DFT results

| compound | space group | case | theory | remark | result | measured |
|---|---|---|---|---|---|---|
| Ag2 Cd1 Se1 Sn1 Te3 | No. 8 | temperature: 300 | DFT-PBEsol | without scattering by electrons | κ$_L$ in the highest-conductivity direction (BTE, PBEsol, 300 K) 1.34 W m-1 K-1; average κ$_L$ at room temperature without isotope scattering (PBEsol, phonon BTE) 1.31 W m-1 K-1; phonon thermal conductivity in the a direction at room temperature from the BTE with PBEsol force constants 1.34 W m-1 K-1; lattice thermal conductivity along the b axis at room temperature from the Boltzmann transport equation with PBEsol 1.34 W m-1 K-1; PBEsol phonon thermal conductivity in the c direction at room temperature from the Boltzmann transport equation 1.27 W m-1 K-1 | - |
| rutile titanium(IV) oxide | - | - | evGW0 | - | calculated band gap 3.75 eV | band gap 3.0 eV (rutile, bulk) |
| Ni3 Zr2 | No. 43 | - | DFT-r2SCAN | - | formation enthalpy -0.40 eV atom⁻¹ | - |
| Mg2CdSeS2 | P3m1 | - | r2SCAN+rVV10 | - | G-modulus 47 GPa; Young's modulus (Y) 117 GPa | - |
| namansilite (NaMnSi$_2$O$_6$) | - | - | r2SCAN+U | - | G-modulus 70 GPa; Young's modulus (Y) 177 GPa | - |
| Co1 Ta1 Ti2 | No. 123 | - | r2SCAN+rVV10 | - | mass per unit volume 9.10 g cm⁻³; energy above the convex hull of competing phases 42 meV/atom; E$_{coh}$ 5.95 eV atom⁻¹; D(E$_F$) 0.83 per eV per atom | - |
| Bi2 O6 Sr1 | No. 162 | - | PBEsol, with HSE06's band energies | - | relative contribution of acoustic phonons to the resistivity for conduction electrons, to the nearest 5 per cent 0.00 %; electron momentum relaxation time 19 fs; electron mobility μ$_e$ along the most favorable axis, from full electron–phonon matrix elements 89 cm2/V·s; absolute value of the Seebeck coefficient S at n = 10¹⁸ cm⁻³ (n-type, same model) 340 uV/K; DOS effective mass m*$_d$ of electrons with HSE06 band energies 0.42 m_0; electron mobility perpendicular to the c axis in a tetragonal, trigonal or hexagonal crystal 89 cm2/V·s | - |
| Sc2SiTe | R-3m | - | r2SCAN+rVV10 | - | G-modulus 45 GPa; Young's modulus (Y) 112 GPa | - |
| Bi2 S2 Se1 | No. 166 | - | r2SCAN+rVV10 | - | aa component of the lattice thermal conductivity tensor at room temperature (BTE with r2SCAN force constants) 2.94 W m-1 K-1; lattice contribution to the thermal conductivity along b at room temperature (Boltzmann transport, r2SCAN meta-GGA) 2.94 W m-1 K-1; phonon thermal conductivity along the c axis at room temperature from r2SCAN Boltzmann transport calculations 0.86 W m-1 K-1; MFP below which phonons contribute 50% of κ$_{lat}$ at room temperature (r²SCAN, BTE) 26.8 nm; direction-averaged phonon thermal conductivity of the isotopically pure crystal at room temperature from the Boltzmann transport equation with r2SCAN 2.26 W m-1 K-1; four-phonon contribution to the total scattering rate of heat-carrying phonons at room temperature (BTE, r2SCAN) 9.0 % | Bi2 S2 Se1 (Pnma): thermal conductivity 0.72 W/(m K) (polycrystal, 98% dense, 295 K, less the electrons' part, laser flash) |
| Y2Sc2Tl2O | I4/mmm | - | DFT-r2SCAN | - | net spin moment 0.00 Bohr magnetons per atom | - |
| Ga1 Gd3 S6 | No. 36 | - | DFT-r2SCAN | - | maximum longitudinal piezoelectric coefficient d$_{33}$ 1.4 pC/N; maximum longitudinal piezoelectric constant e$_{33}$ 0.09 C/m2; largest transverse piezoelectric stress coefficient e$_{31}$,f of a film clamped in plane 0.22 C/m2; hydrostatic charge constant (d$_h$) 1.2 pC/N; lowest principal piezoelectric d coefficient (E ∥ polar axis) -1.37 pC/N; highest piezoelectric charge constant in shear 2.9 pC/N | - |
| KNb7O9 | P4/mmm | - | DFT-r2SCAN | - | formation enthalpy -2.40 eV atom⁻¹ | - |
| Ga3 Sb3 Sc10 | No. 189 | gap: HSE06, wavelength: 365, period: 100, width: 30, height: 150 | Meep, on PBEsol | - | wire-grid polarizer extinction ratio at 365 nm 23.7 dB; transmission of the wire grid at 365 nm 66 % | - |
| Cu3 K1 Se4 Ti1 | No. 215 | - | DFT-HSE06 | - | calculated minimum direct band gap 2.90 eV; calculated band gap with SOC 2.38 eV; mass per unit volume 4.32 g cm⁻³; energy above the convex hull of competing phases 51 meV/atom | - |
| O12 Sb1 Sc6 | No. 148 | - | r2SCAN, with independent particles | - | Im(ñ) of the film at 193 nm 0.80; refractive index n of the film at 193 nm 2.82 | - |
| TaMnP | Pnma | - | DFT-r2SCAN | - | G-modulus 126 GPa; Young's modulus (Y) 312 GPa | - |
| Y3Ge7 | Cmmm | (150) surface | DFT-r2SCAN | - | surface formation energy 0.68 J/m² | - |
| hafnon (hafnium(IV) silicate) | - | - | TASK | - | calculated E$_g$^dir − E$_g$ (TASK) 0.33 eV | - |
| In2 Ni2 Sc1 | No. 164 | (01$\bar{1}$1) surface plane, nonmagnetic calculation | r2SCAN+rVV10 | - | surface formation energy 1.67 J/m² | - |
| calcite-type ScBO3 | R-3c | - | r2SCANh | - | low-frequency dielectric constant 12.3 | - |
| Mo7 Ti1 | No. 229 | - | DFT-r2SCAN | - | compression modulus 254 GPa | - |
| L21 Au$_2$HfIn | - | - | DFT-r2SCAN | - | mass per unit volume 14.99 g cm⁻³; E$_{coh}$ 4.35 eV atom⁻¹; D(E$_F$) 0.27 per eV per atom | - |
| Ac3 Cu2 Pt7 | No. 166 | - | DFT-r2SCAN | - | a* minus b* in the CIE L*a*b* colour space -5.8 | - |
| B2 Mn2 Si1 | No. 65 | - | DFT-r2SCAN | - | formation enthalpy -0.30 eV atom⁻¹ | - |
| O1 Ru1 Zr3 | No. 62 | nonmagnetic calculation | DFT-r2SCAN | - | mass per unit volume 7.73 g cm⁻³; E$_{coh}$ 6.67 eV atom⁻¹; D(E$_F$) 0.51 per eV per atom | - |
| Au2V2O7 | P-1 | - | r2SCAN+U | - | atomic volume 15.8 Å³ per atom | - |
| Be2 Mg1 Te3 | No. 36 | temperature: 900, bands: hse06, carriers: electrons, doping: 19 | AMSET without the carriers' screening of phonons (r2SCAN's bands fitted to HSE06's, with spin-orbit coupling) | - | AMSET-calculated electron mobility μ$_e$ at 900 K 18 cm2/V·s; electron drift mobility along the second-best axis at T = 900 K from AMSET 21 cm2/V·s; fraction of electron scattering due to polar phonons in the pure crystal at 900 K 85 %; 1/τ$_{POP}$ (electrons, pure crystal, 900 K) 137.8 per ps; AMSET-calculated mobility at 900 K for an electron concentration of 10¹⁹ cm⁻³ 14 cm2/V·s; n-type electrical conductivity from AMSET at a carrier density of 10¹⁹ cm⁻³ and T = 900 K 23 S/cm | - |
| cubic Laves phase LaNi$_2$ | - | - | DFT-r2SCAN | - | minimum over directions of the r2SCAN phonon-limited resistivity ρ at room temperature 32.31 uOhm cm | - |
| Nb2 Ni3 Se8 | No. 55 | - | AMSET without the carriers' screening of phonons (r2SCAN's bands fitted to HSE06's, with spin-orbit coupling) | - | hole mobility at room temperature (AMSET) 128 cm2/V·s; AMSET-calculated p-type power factor maximized over carrier concentration at room temperature 30.5 μW/(cm K²); thermoelectric power from AMSET for 10¹⁹ holes/cm³ at room temperature 394 uV/K; peak p-type ZT at room temperature with an assumed lattice thermal conductivity 0.71; AMSET hole mobility along the second-best axis at room temperature 112 cm2/V·s; intrinsic hole–polar-phonon scattering rate at room temperature 13.7 per ps | - |
| In1 O6 Sb1 Zn2 | No. 146 | - | DFT-r2SCAN | - | atomic volume 11.3 Å³ per atom | - |
| Ba3Zr2O7 | I4/mmm | - | Meep, on r2SCAN with the gap of HSE06 | - | wire-grid polarizer extinction ratio at 193 nm 21.0 dB; transmission of the wire grid at 193 nm 25 % | - |
| B4 Mo1 Y1 | No. 55 | - | r2SCAN+rVV10 | - | atomic volume 10.5 Å³ per atom | volume 10.51 Å³/atom (diffraction) |